Computed values

| formula | symmetry | case | expt. | theory | remark | E$_{vac}$ − E$_{F}$ [eV] |
|---|---|---|---|---|---|---|
| orthorhombic TiSi(100) surface | Cmmm | 7.3 Å film | - | GGA-PBE | - | 3.9 |
| hexagonal YSc(11-20) surface | P-6m2 | 6.9 Å film | - | GGA-PBE | - | 2.2 |
| monoclinic NiPdSi$_{2}$(100) surface | P2$_{1}$ | 4.5 Å film | - | GGA-PBEsol | - | 4.8 |
| tetragonal YRh$_{2}$Si$_{2}$(100) surface | I4/mmm | 6.0 Å film | - | GGA-PBEsol | - | 4.3 |
| rhombohedral GeBi$_{2}$Se$_{4}$ | R3m | sheet, 2 layers | - | HSE06 hybrid DFT | doubtful | 6.2 |
| rhombohedral TlIn(10-10) surface | R-3m | 7.0 Å film | - | GGA-PBE | - | 3.8 |
| ZrCuSiAs | P4/nmm | (100) surface, 7.3 Å film | - | GGA-PBEsol | - | 4.6 |
| MgZn | - | (100) film, about 8 Å thick ({11-20} on the underlying hexagonal axes), with Cd for the outermost Mg | - | AM05 | - | 3.7 |
| monoclinic PdNi(100) surface | C2/m | 13.0 Å film | - | GGA-PBE | - | 5.0 |
| dhcp Al | P63/mmc | (0001) surface, 4.6 Å film | Al (α-Al, fcc, Fm-3m): work function = 4.28 eV | PBE+D3 | - | 4.1 |
| orthorhombic AgInSn(010) surface | Amm2 | 6.9 Å film | - | r2SCAN meta-GGA | - | 4.1 |
| Hf$_{3}$S$_{2}$Se$_{2}$Te$_{2}$ | - | neutral Te vacancy (VTe) in a sheet, 27-atom cell | - | GGA-PBEsol | doubtful | 4.7 |
| NbSiAs | - | (100) film, about 10 Å thick | - | GGA-PBE | - | 4.4 |
| hexagonal HfNi$_{3}$(0001) surface | P6$_{3}$/mmc | 6.4 Å film | - | r2SCAN meta-GGA | - | 4.8 |
| fluorite-type TiH$_{2}$(111) surface | - | 12.8 Å film | - | GGA-PBEsol | - | 4.2 |
| Li | Fm-3m | (001) surface, 10.8 Å film | Li (phase not stated): work function = 2.9 eV (polycrystal, flagged as not well substantiated, field emission) | revPBE | - | 3.1 |
| C | Fmmm | sheet, 3 layers | C (graphene, P63/mmc): work function = 4.34 eV (monolayer, film) | GGA-PBE | - | 4.3 |
| CuSnO2 | P4mm | sheet, 1 layer | - | PBE+D3(BJ) | - | 5.0 |
| CsCl-type LaHg(110) surface | - | 11.1 Å film | - | GGA-PBE | - | 3.0 |
| monoclinic CoCuTe$_{4}$(001) surface | P2$_{1}$/c | 9.5 Å film | - | GGA-PBEsol | - | 4.6 |
| Bi$_{3}$SbSe$_{3}$Te$_{3}$ | - | I-for-Se substitution (ISe) (next to 3 Bi) in a sheet, 1 in 6 | - | revPBE | - | 4.2 |
| orthorhombic AgCuNiSn(100) surface | Pmn2$_{1}$ | 6.7 Å film | - | GGA-PBE | - | 4.6 |
| monoclinic Ti$_{3}$Cr$_{2}$N$_{5}$(100) surface | C2/m | 4.3 Å film | - | GGA-PBEsol | - | 3.8 |
| tetragonal NiRu(110) surface | P4/mmm | 5.4 Å film | - | RPBE | - | 4.4 |
| rhombohedral Pb$_{3}$Si$_{5}$(11-20) surface | R3m | 6.4 Å film | - | DFT-LDA | - | 4.5 |
| tetragonal CoRhAl$_{2}$(110) surface | P4/mmm | 8.3 Å film | - | optB88-vdW | doubtful | 4.8 |
| NbWMo | Fmm2 | (100) surface, 6.4 Å film | - | DFT-LDA | - | 3.6 |
| orthorhombic PtPdGeSi(100) surface | Pmn2$_{1}$ | 5.4 Å film | - | DFT-LDA | - | 4.9 |
| PdAg2 | C2/m | (100) surface, 4.6 Å film | - | GGA-PBEsol | - | 4.9 |
| TaW | - | (100) film, about 11 Å thick, with Al for the outermost W | - | rev-vdW-DF2 | - | 3.8 |
| beta-NiS(11-20) surface | - | 14.1 Å film | - | r2SCAN meta-GGA | - | 5.5 |
| 2-MnP4 | P-1 | (010) surface, 10.8 Å film | - | PBE+U | doubtful | 5.3 |